PBEsol on HSE06 bands with spin–orbit coupling predicts that ordered Ga0.5Al0.5N (Pmc21) ((001)-plane biaxial strain: -1%) has a μn (directional avg., T = 300 K) of 964.9 cm2/V·s, an average electron mobility μe parallel to the strain plane at 300 K of 1014 cm2/V·s, a 300 K electron mobility, perpendicular to the plane of strain of 866.4 cm2/V·s, a p-type carrier mobility at 300 K (orientational average) of 42.27 cm2/V·s, a 300 K average hole mobility in the plane of the applied strain of 51.27 cm2/V·s and an out-of-plane hole mobility at 300 K (normal to the strain plane) of 24.27 cm2/V·s. In experiments on Ga0.5Al0.5N (alloy, P63mc), the electron mobility is 74 cm²/(V s) (film, 4.4e+18 carriers per cm³, n-type, Si-In co-doped). In experiments on Ga0.5Al0.5N (alloy, wurtzite, P63mc), the hole mobility is 2.7 cm²/(V s) (film, 2.2e+17 carriers per cm³, p-type, Mg-doped, on AlN/sapphire template).

PBEsol on HSE06 bands with spin–orbit coupling predicts that antifluorite Sr2Si ((001)-plane biaxial strain: +0.8%) has a μn (directional avg., T = 300 K) of 65.76 cm2/V·s, an average electron mobility μe parallel to the strain plane at 300 K of 66.31 cm2/V·s, a 300 K electron mobility, perpendicular to the plane of strain of 64.67 cm2/V·s, a p-type carrier mobility at 300 K (orientational average) of 16.04 cm2/V·s, a 300 K average hole mobility in the plane of the applied strain of 15.78 cm2/V·s and an out-of-plane hole mobility at 300 K (normal to the strain plane) of 16.56 cm2/V·s.

PBEsol on HSE06 bands with spin–orbit coupling predicts that ordered Mg0.5Cd0.5S (P-4m2) has a μn (directional avg., T = 300 K) of 249.0 cm2/V·s, a μe in the basal plane at 300 K of 251.3 cm2/V·s, an electron mobility μe in the c direction at 300 K of 244.4 cm2/V·s, a p-type carrier mobility at 300 K (orientational average) of 19.16 cm2/V·s, a μh in the basal plane at 300 K of 20.20 cm2/V·s and a μh along c at 300 K of 17.09 cm2/V·s.

PBEsol on HSE06 bands with spin–orbit coupling gives ZnLiP (F-43m) (P = 3 GPa) a μn (directional avg., T = 300 K) of 272.8 cm2/V·s and a p-type carrier mobility at 300 K (orientational average) of 164.6 cm2/V·s. Experimentally, ZnLiP (F-43m) at ambient pressure has an electron mobility of 5.7 cm²/(V s) and a hole mobility of 25 cm²/(V s).

PBEsol on HSE06 bands with spin–orbit coupling gives ZnBeTe2 (R3m) ((0001)-plane biaxial strain: +2.4%) a μn (directional avg., T = 300 K) of 236.4 cm2/V·s, an average electron mobility μe parallel to the strain plane at 300 K of 271.7 cm2/V·s, a 300 K electron mobility, perpendicular to the plane of strain of 165.9 cm2/V·s, a p-type carrier mobility at 300 K (orientational average) of 151.1 cm2/V·s, a 300 K average hole mobility in the plane of the applied strain of 129.1 cm2/V·s and an out-of-plane hole mobility at 300 K (normal to the strain plane) of 195.2 cm2/V·s.

PBEsol on HSE06 bands with spin–orbit coupling predicts that ordered Sc0.5Al0.5N (P4/mmm) (P = 4 GPa) (remark: doubtful: the result may have an error that comes from the set-up or the analysis) has a μn (directional avg., T = 300 K) of 534.5 cm2/V·s, a μe in the basal plane at 300 K of 766.1 cm2/V·s and an electron mobility μe in the c direction at 300 K of 71.25 cm2/V·s.

PBEsol on HSE06 bands with spin–orbit coupling gives BaP3 (C2/m) (+3% biaxial strain in the (100) plane) a μn (directional avg., T = 300 K) of 69.65 cm2/V·s, an average electron mobility μe parallel to the strain plane at 300 K of 80.24 cm2/V·s, a 300 K electron mobility, perpendicular to the plane of strain of 48.48 cm2/V·s, a p-type carrier mobility at 300 K (orientational average) of 39.62 cm2/V·s, a 300 K average hole mobility in the plane of the applied strain of 42.76 cm2/V·s and an out-of-plane hole mobility at 300 K (normal to the strain plane) of 33.32 cm2/V·s.

PBEsol on HSE06 bands with spin–orbit coupling gives beta-TeO3 (+0.8% [0001] uniaxial strain) a μn (directional avg., T = 300 K) of 103.0 cm2/V·s, a longitudinal electron mobility (parallel to stress, 300 K) of 123.8 cm2/V·s and a mean electron mobility transverse to the applied stress at 300 K of 92.62 cm2/V·s.

PBEsol on HSE06 bands with spin–orbit coupling predicts that HfSnS4 (P-3m1) (+1.5% biaxial strain in the (0001) plane) has a μn (directional avg., T = 300 K) of 50.77 cm2/V·s, an average electron mobility μe parallel to the strain plane at 300 K of 60.02 cm2/V·s, a 300 K electron mobility, perpendicular to the plane of strain of 32.27 cm2/V·s, a p-type carrier mobility at 300 K (orientational average) of 14.90 cm2/V·s, a 300 K average hole mobility in the plane of the applied strain of 6.003 cm2/V·s and an out-of-plane hole mobility at 300 K (normal to the strain plane) of 32.69 cm2/V·s.

PBEsol on HSE06 bands with spin–orbit coupling gives InScYN3 (I4mm) ((001)-plane biaxial strain: -0.8%) (remark: doubtful) a μn (directional avg., T = 300 K) of 174.1 cm2/V·s, an average electron mobility μe parallel to the strain plane at 300 K of 260.6 cm2/V·s, a 300 K electron mobility, perpendicular to the plane of strain of 1.173 cm2/V·s, a p-type carrier mobility at 300 K (orientational average) of 98.84 cm2/V·s, a 300 K average hole mobility in the plane of the applied strain of 142.2 cm2/V·s and an out-of-plane hole mobility at 300 K (normal to the strain plane) of 12.06 cm2/V·s.

PBEsol on HSE06 bands with spin–orbit coupling predicts that zinc-blende Si0.5Ge0.5 (F-43m) (+4.5% [001]/[110] shear strain) has a μn (directional avg., T = 300 K) of 411.6 cm2/V·s and a p-type carrier mobility at 300 K (orientational average) of 3840 cm2/V·s.

PBEsol on HSE06 bands with spin–orbit coupling predicts that B1 MgO ((110)-plane biaxial strain: +2.4%) has a μn (directional avg., T = 300 K) of 266.8 cm2/V·s, an average electron mobility μe parallel to the strain plane at 300 K of 270.3 cm2/V·s and a 300 K electron mobility, perpendicular to the plane of strain of 259.8 cm2/V·s. When unstrained MgO (rocksalt, Fm-3m) is measured, the electron mobility is 10 cm²/(V s) (300 K, Hall mobility).

PBEsol on HSE06 bands with spin–orbit coupling predicts that GaPSiS (P3m1) has a μn (directional avg., T = 300 K) of 70.34 cm2/V·s, a μe in the basal plane at 300 K of 76.83 cm2/V·s, an electron mobility μe in the c direction at 300 K of 57.37 cm2/V·s, a p-type carrier mobility at 300 K (orientational average) of 114.9 cm2/V·s, a μh in the basal plane at 300 K of 35.16 cm2/V·s and a μh along c at 300 K of 274.3 cm2/V·s.

PBEsol on HSE06 bands with spin–orbit coupling predicts that Sr2Ba2As2O (I4/mmm) has a μn (directional avg., T = 300 K) of 96.32 cm2/V·s, a μe in the basal plane at 300 K of 124.1 cm2/V·s, an electron mobility μe in the c direction at 300 K of 40.74 cm2/V·s, a p-type carrier mobility at 300 K (orientational average) of 69.51 cm2/V·s, a μh in the basal plane at 300 K of 91.13 cm2/V·s and a μh along c at 300 K of 26.26 cm2/V·s.

PBEsol on HSE06 bands with spin–orbit coupling predicts that Al2CS (P-4m2) (P = 6 GPa) has a μn (directional avg., T = 300 K) of 997.5 cm2/V·s, a μe in the basal plane at 300 K of 996.9 cm2/V·s, an electron mobility μe in the c direction at 300 K of 998.9 cm2/V·s, a p-type carrier mobility at 300 K (orientational average) of 192.8 cm2/V·s, a μh in the basal plane at 300 K of 133.7 cm2/V·s and a μh along c at 300 K of 310.9 cm2/V·s.

PBEsol on HSE06 bands with spin–orbit coupling predicts that ordered Mg0.5Zn0.5S (P-4m2) (remark: doubtful) has a μn (directional avg., T = 300 K) of 305.5 cm2/V·s, a μe in the basal plane at 300 K of 308.0 cm2/V·s, an electron mobility μe in the c direction at 300 K of 300.6 cm2/V·s, an average electron mobility μe parallel to the strain plane at 300 K of 308.0 cm2/V·s, a 300 K electron mobility, perpendicular to the plane of strain of 300.6 cm2/V·s and a p-type carrier mobility at 300 K (orientational average) of 19.34 cm2/V·s.

PBEsol on HSE06 bands with spin–orbit coupling gives Mg3ZnO4 (Pmmm) a μn (directional avg., T = 300 K) of 243.2 cm2/V·s.

PBEsol on HSE06 bands with spin–orbit coupling gives t-Se ((11-20)-plane biaxial strain: -0.8%) a μn (directional avg., T = 300 K) of 271.9 cm2/V·s, an average electron mobility μe parallel to the strain plane at 300 K of 317.6 cm2/V·s, a 300 K electron mobility, perpendicular to the plane of strain of 180.4 cm2/V·s, a p-type carrier mobility at 300 K (orientational average) of 54.73 cm2/V·s, a 300 K average hole mobility in the plane of the applied strain of 70.24 cm2/V·s and an out-of-plane hole mobility at 300 K (normal to the strain plane) of 23.72 cm2/V·s. When unstrained Se (P3121) is measured, the electron mobility is 2 cm²/(V s) (293 K). When unstrained Se (metallic, P3121) is measured, the hole mobility is 5 cm²/(V s).

PBEsol on HSE06 bands with spin–orbit coupling gives ordered Hf0.5Zr0.5S2 (P-3m1) a μn (directional avg., T = 300 K) of 19.16 cm2/V·s, a μe in the basal plane at 300 K of 26.85 cm2/V·s, an electron mobility μe in the c direction at 300 K of 3.777 cm2/V·s, a p-type carrier mobility at 300 K (orientational average) of 24.14 cm2/V·s and a μh along c at 300 K of 52.74 cm2/V·s.

PBEsol on HSE06 bands with spin–orbit coupling predicts that B2PAs (P-4m2) (remark: doubtful) has a μn (directional avg., T = 300 K) of 865.5 cm2/V·s, a μe in the basal plane at 300 K of 794.8 cm2/V·s, a longitudinal electron mobility (parallel to stress, 300 K) of 794.8 cm2/V·s, a mean electron mobility transverse to the applied stress at 300 K of 900.8 cm2/V·s, a p-type carrier mobility at 300 K (orientational average) of 2402 cm2/V·s and a μh in the basal plane at 300 K of 2301 cm2/V·s.

PBEsol on HSE06 bands with spin–orbit coupling gives zinc-blende GaN (-1.5% [111] uniaxial strain) a μn (directional avg., T = 300 K) of 2010 cm2/V·s, a longitudinal electron mobility (parallel to stress, 300 K) of 1888 cm2/V·s, a mean electron mobility transverse to the applied stress at 300 K of 2071 cm2/V·s, a p-type carrier mobility at 300 K (orientational average) of 157.2 cm2/V·s, a μp (∥ stress, 300 K) of 358.0 cm2/V·s and an average hole mobility perpendicular to the stress at 300 K of 56.85 cm2/V·s. When GaN (zincblende, F-43m) is measured, the hole mobility is 40 cm²/(V s) (8e+16 carriers per cm³, p-type, highest measured). When unstrained GaN (β, F-43m) is measured, the electron mobility is 760 cm²/(V s) (300 K, Hall mobility, relatively pure samples).

PBEsol on HSE06 bands with spin–orbit coupling gives PbPdYLi (F-43m) a μn (directional avg., T = 300 K) of 85.52 cm2/V·s and a p-type carrier mobility at 300 K (orientational average) of 455.5 cm2/V·s.

PBEsol on HSE06 bands with spin–orbit coupling predicts that ScInN2 (P4/nmm) (-1.5% biaxial strain in the (001) plane) (remark: doubtful) has a μn (directional avg., T = 300 K) of 262.0 cm2/V·s, an average electron mobility μe parallel to the strain plane at 300 K of 393.0 cm2/V·s, a p-type carrier mobility at 300 K (orientational average) of 113.4 cm2/V·s and a 300 K average hole mobility in the plane of the applied strain of 170.0 cm2/V·s.

PBEsol on HSE06 bands with spin–orbit coupling predicts that ScInAlN3 (P3m1) has a μn (directional avg., T = 300 K) of 182.5 cm2/V·s, a μe in the basal plane at 300 K of 191.0 cm2/V·s, an electron mobility μe in the c direction at 300 K of 165.6 cm2/V·s, an average electron mobility μe parallel to the strain plane at 300 K of 191.0 cm2/V·s, a 300 K electron mobility, perpendicular to the plane of strain of 165.6 cm2/V·s and a p-type carrier mobility at 300 K (orientational average) of 86.29 cm2/V·s.

PBEsol on HSE06 bands with spin–orbit coupling predicts that Al2BP3 (P3m1) (-1.5% biaxial strain in the (0001) plane) has a μn (directional avg., T = 300 K) of 474.7 cm2/V·s, an average electron mobility μe parallel to the strain plane at 300 K of 389.0 cm2/V·s, a 300 K electron mobility, perpendicular to the plane of strain of 646.0 cm2/V·s, a p-type carrier mobility at 300 K (orientational average) of 193.4 cm2/V·s, a 300 K average hole mobility in the plane of the applied strain of 260.7 cm2/V·s and an out-of-plane hole mobility at 300 K (normal to the strain plane) of 58.88 cm2/V·s.

PBEsol on HSE06 bands with spin–orbit coupling predicts that 2H-MoTe2 (-1% [0001] uniaxial strain) (remark: doubtful) has a μn (directional avg., T = 300 K) of 156.0 cm2/V·s and a longitudinal electron mobility (parallel to stress, 300 K) of 165.9 cm2/V·s.

PBEsol on HSE06 bands with spin–orbit coupling predicts that 2H-SiC (P63mc) (-1.2% uniaxial strain along [1-100]) has a μn (directional avg., T = 300 K) of 1732 cm2/V·s, a longitudinal electron mobility (parallel to stress, 300 K) of 1448 cm2/V·s, a mean electron mobility transverse to the applied stress at 300 K of 1875 cm2/V·s, a p-type carrier mobility at 300 K (orientational average) of 302.6 cm2/V·s, a μp (∥ stress, 300 K) of 580.5 cm2/V·s and an average hole mobility perpendicular to the stress at 300 K of 163.6 cm2/V·s. In the lab, unstrained SiC (4-layer polytype, P63mc) shows an electron mobility of 900 cm²/(V s) (300 K, handbook's upper value for pure samples). In the lab, unstrained SiC (6H, P63mc) shows a hole mobility of 40 cm²/(V s) (300 K, drift mobility).

PBEsol on HSE06 bands with spin–orbit coupling gives HfOSe (P4/nmm) a μn (directional avg., T = 300 K) of 174.8 cm2/V·s, a μe in the basal plane at 300 K of 206.4 cm2/V·s, an electron mobility μe in the c direction at 300 K of 111.4 cm2/V·s, a p-type carrier mobility at 300 K (orientational average) of 142.6 cm2/V·s, a μh in the basal plane at 300 K of 173.8 cm2/V·s and a μh along c at 300 K of 80.13 cm2/V·s.

PBEsol on HSE06 bands with spin–orbit coupling predicts that WSSe (R3m) (at 6 GPa) has a μn (directional avg., T = 300 K) of 983.9 cm2/V·s, a μe in the basal plane at 300 K of 866.4 cm2/V·s, an electron mobility μe in the c direction at 300 K of 1219 cm2/V·s, a p-type carrier mobility at 300 K (orientational average) of 742.5 cm2/V·s, a μh in the basal plane at 300 K of 939.3 cm2/V·s and a μh along c at 300 K of 348.8 cm2/V·s.

PBEsol on HSE06 bands with spin–orbit coupling gives Ga2InP2As (I-4m2) a μn (directional avg., T = 300 K) of 3492 cm2/V·s, a μe in the basal plane at 300 K of 3616 cm2/V·s, an electron mobility μe in the c direction at 300 K of 3244 cm2/V·s, an average electron mobility μe parallel to the strain plane at 300 K of 3616 cm2/V·s, a 300 K electron mobility, perpendicular to the plane of strain of 3244 cm2/V·s and a p-type carrier mobility at 300 K (orientational average) of 328.7 cm2/V·s.

PBEsol on HSE06 bands with spin–orbit coupling predicts that γ-InSe (R3m) has a μn (directional avg., T = 300 K) of 1035 cm2/V·s, a μe in the basal plane at 300 K of 869.1 cm2/V·s, an electron mobility μe in the c direction at 300 K of 1365 cm2/V·s, a longitudinal electron mobility (parallel to stress, 300 K) of 869.1 cm2/V·s, a mean electron mobility transverse to the applied stress at 300 K of 1117 cm2/V·s and a p-type carrier mobility at 300 K (orientational average) of 126.3 cm2/V·s. In the lab, it shows an electron mobility of 1390 cm²/(V s) (3.2e+14 carriers per cm³, in the basal plane, 295 K, Hall mobility, Hall effect). In the lab, InSe (phase not stated) shows a hole mobility of 5 cm²/(V s).

PBEsol on HSE06 bands with spin–orbit coupling gives LiZnN (F-43m) a μn (directional avg., T = 300 K) of 837.6 cm2/V·s and a p-type carrier mobility at 300 K (orientational average) of 63.54 cm2/V·s.